DFT results

Calculations on HfV2O7 (R-3) with r2SCAN+U yield an electronic permittivity of 3.86.
As measured, SiO2 (P42/mnm) has an optical gap of 8.75 eV (single crystal, 290 K, optical absorption threshold). With HSE06 hybrid DFT, we obtain for monoclinic tridymite (SiO2) (Cc) a calculated least direct gap of 7.52 eV.
Calculations on BeSiP2 (Pna2_1) with r2SCAN meta-GGA yield a static permittivity of 9.9.
With r2SCAN meta-GGA, we obtain for GaAlSnO5 (Cm) an energy of formation of -2.29 eV per atom.